MgMnTeO₆ (P312, trigonal) was studied in DD-r2SCANH (remark: not the ground state), where its largest local magnetic moment (spin contribution) equals 2.910 μ_B. MnFe₂Sn₃ (Cmmm, orthorhombic) was studied in r2SCAN, where its formation energy from the elements equals 0.01 eV atom⁻¹. Within HSE06, ZrVSi₂O₇ (C2, monoclinic) (ferromagnetic (110) planes stacked antiferromagnetically) is found to have a computed bandgap energy of 2.98 eV. GdAg₂In (P4/mmm, tetragonal) (ordered P4/mmm structure with 67% unlike-atom pairs) was studied in r2SCAN, where its total magnetic moment per atom equals 1.88 μB/atom. Within MVS, Co3RuPtNi3 (Fmmm) is found to have a total magnetic moment per atom of 1.33 μB/atom. CaH₂ (Fm3̄m, cubic) (biaxial ε_∥ = -0.5%, (001) plane) was studied in PBEsol, where its cell volume per atom equals 12.8 Å³/atom. Experiment gives unstrained CaH2 (Pnma) a volume of 11.98 Å³/atom (diffraction). Within PBEsol, Co₂Pd₃Pt₄ (C2/m, monoclinic) (with the lattice vectors of Co₂Pd₃Ni₄) is found to have a total magnetic moment per atom of 0.61 μB/atom. Within r2SCAN, In₃PAsSb (Pm, monoclinic) (under uniaxial strain of -2.4% in the [100] direction) is found to have a lattice constant a of 7.410 Å, a unit-cell edge length b of 4.418 Å, a cell length c of 10.75 Å, a calculated density of 5.399 g/cm^3, an average nearest-neighbour interatomic distance of 2.618 Å and a minimum distance from Sb to its nearest neighbors of 2.765 Å. Within PET-OMat-S (machine-learned potential), Ru3CoCu6Al2 (Cm) (+3% uniaxial strain along [010]) is found to have an energy relative to the unstrained structure of 1.137 meV/atom and a uniaxial stress (tension positive) of 1.342 GPa. ZrTiO4 (P2/c) was studied in LDA, where its computed bandgap energy equals 2.95 eV. Measurements on ZrTiO4 (alloy, Pbcn) find a band gap of 3.65 eV (diffuse reflectance at room temperature). RuCu₃Al₃ (R3m, rhombohedral) (under uniaxial strain of +2% in the [112̄0] direction) was studied in r2SCAN+SOC, where its density of states N(E) averaged over approximately E_F ± 0.2 eV equals 0.494 states/eV per atom. Within HSE06, MgHfBi (P4/nmm, tetragonal) is found to have a density of states N(E) averaged over approximately E_F ± 0.2 eV of 0.205 states/eV per atom.